DFT results

compound, space group, case, experiment, functional, remark, result
MoSeTe, R3m, "two-dimensional crystal, 1L", -, PET-OMAD-S+D3(BJ) (machine-learned potential), -, energy of cleavage 1.01 J m-2
AsSb3STe2Se3, Cm, "Ti on the Sb site (Ti(Sb)) (next to 2 S, 2 Se and 1 Te), sublattice concentration 1/9", -, DFT (PBEsol), -, "length of lattice vector a 14.22 angstrom; cell parameter along the b axis 3.913 angstrom; c-axis lattice parameter 9.597 angstrom; ⟨dNN⟩ (dopant site, 5-fold coordination) 2.649 angstrom; relative variation of the volume per atom -2.869 %"
ZrNbO4, P-4m2, -, -, DFT (PBE), doubtful, density of states within about 0.4 eV of the Fermi energy 0.502 states/eV per atom
lithium magnesium nitride, P4_2/mmc, "(101) slab, thickness t = 8.6 Å", "bulk LiMgN (alloy, Fm-3m): band gap = 3.2 eV (photoacoustic spectroscopy)", DFT (PBEsol), -, theoretical band-gap energy 1.16 eV
rock-salt NaCl, Fm-3m, "(110) slab, thickness t = 7.9 Å", NaCl (Fm-3m): ionisation energy = 8.54 eV (photoelectric threshold), LAK, -, VBM depth below vacuum 6.73 eV
CrReO4, P-43m, "N on the O site (N(O)), 6.25% N substitution", -, r2SCAN meta-GGA, -, M_tot per cell 19 μB; largest on-site spin moment 3.156 μB
Sc2Ti2O7, C2/m, -, -, revTPSS, doubtful: it includes the strain energy of another functional's geometry, formation energy per atom -3.26 eV per atom
LiBeIrCu, F-43m, -, -, SevenNet-l3i5 (machine-learned potential), -, lowest zone-center optical phonon frequency (negative if imaginary) 151.0 1/cm